{"compound": "ordered BaSe0.25Te0.75", "space_group": "#47", "system": "-0.8% biaxial strain in the (001) plane", "method": "r2SCAN", "theoretical smallest direct gap [eV]": 1.974}
{"compound": "YZrCu2", "space_group": "#38", "method": "r2SCAN", "crystal density [g cm⁻³]": 6.600, "average nearest-neighbor distance [Å]": 2.717, "a [Å]": 4.255, "unit-cell parameter b [Å]": 3.456, "unit-cell edge length c [Å]": 10.51, "⟨d_NN⟩ (Cu site, 9-fold coordination) [Å]": 2.809}
{"compound": "V7Cr", "space_group": "#139", "system": "+3% biaxial strain in the (001) plane", "method": "LDA", "density of states within about 0.2 eV of the Fermi energy [states/eV per atom]": 1.658, "ΔE vs. the undeformed cell [meV atom⁻¹]": 21.54, "half-trace of the in-plane stress tensor (compression negative) [GPa]": 8.562}
{"compound": "SrLa2InN", "space_group": "#123", "method": "PBEsol", "C33 [GPa]": 104.4, "C44 [GPa]": 37.28, "unscreened plasma energy averaged over polarisation directions [eV]": 2.502, "c-axis Drude plasma frequency [eV]": 2.533, "directionally averaged resistivity–mean free path product [10⁻¹⁶ Ω m²]": 26.53, "ρλ figure of merit for basal-plane transport [10⁻¹⁶ Ω m²]": 27.32}
{"compound": "Pd2B", "space_group": "#58", "system": "-3.6% biaxial strain in the (100) plane, other dimensions held", "method": "HSE06", "density of states within about 0.2 eV of the Fermi energy [states/eV per atom]": 0.187, "ΔE vs. the undeformed cell [meV atom⁻¹]": 44.78, "half-trace of the in-plane stress tensor (compression negative) [GPa]": -17.51}
{"compound": "Cu2HgIn2Se5", "space_group": "#8", "method": "HSE06", "theoretical smallest direct gap [eV]": 0.404}
{"compound": "ZrTaRu2", "space_group": "#123", "method": "HISS", "remark": "without LO-TO splitting", "highest optical phonon frequency at Γ [1/cm]": 231}
{"compound": "MgHg2Se3", "space_group": "P63mc", "method": "PBEsol", "B_0 [GPa]": 49}
{"compound": "CuZr2N", "space_group": "#160", "method": "r2SCAN", "volume per atom [Å3/atom]": 15}
{"compound": "ordered Zn0.75Cd0.25S0.25Se0.5Te0.25", "space_group": "#8", "method": "PBEsol", "volume per atom [Å3/atom]": 24}
{"compound": "BiSeI", "space_group": "C2/m", "observed": "BiSeI (Pnma): volume 32.34 Å³/atom (293 K, diffraction)", "method": "rVV10", "volume per atom [Å3/atom]": 34}
{"compound": "CdZnSeTe", "space_group": "Cc", "method": "PET-OMAD-S (machine-learned potential)", "volume per atom [Å3/atom]": 28}